DFT results

GeO [Pca21]; r2SCAN+rVV10 shifted to the HSE06 gap; refractive index extrapolated to infinite wavelength: 2.24; ion-clamped dielectric constant: 5.01; refractive index at a wavelength of 589 nm: 2.36; birefringence Δn at long wavelengths: 0.024; birefringence Δn at 589 nm: 0.018; Vd: 13; vs expt.: GeO (amorphous): refractive index 1.78
MnNiY2O6 [C2/m]; r2SCAN+U; me*: 2.00 m0
NaMn6P7O24 [P21/m]; r2SCAN+U; P–O nearest-neighbor distance: 1.50 Å; Mn–O nearest-neighbor distance: 2.09 Å; Na–O nearest-neighbor distance: 2.35 Å
SrLaPt2 [P4/mmm]; DFT-r2SCAN; average Bader charge of Sr: 1.37 e; average Bader charge of La: 1.53 e; average Bader charge of Pt: -1.45 e
Ba(OH)Cl·4H2O [P-1]; r2SCAN+rVV10; Ba 5p orbital occupancy per atom: 6.0; centre of gravity of the occupied Ba 5p states with respect to the top of the valence band: -9.64 eV; O 2p orbital occupancy per atom: 5.1; centre of gravity of the occupied O 2p states with respect to the top of the valence band: -2.97 eV; H 1s orbital occupancy per atom: 0.4; centre of gravity of the occupied H 1s states with respect to the top of the valence band: -6.02 eV
Al2NiLa3O9 [P321]; r2SCAN+U; lanthanum 5d density of states at the Fermi energy per eV per lanthanum atom: 0.001; lanthanum 4f density of states at the Fermi energy per eV per lanthanum atom: 0.001; nickel 3d density of states at the Fermi energy per eV per nickel atom: 0.077; aluminum 3p density of states at the Fermi energy per eV per aluminum atom: 0.001; oxygen 2p density of states at the Fermi energy per eV per oxygen atom: 0.019
CON6 [Pnma]; r2SCAN+rVV10; atomic volume: 13 Å³/atom; vs expt.: volume 13.58 Å³/atom (150 K, diffraction)
GaCa3N3 [Cmcm]; DFT-r2SCAN; electron effective mass along the a axis: 0.21 m0; effective electron mass in the b direction: 0.27 m0; electron m* (∥ c): 0.42 m0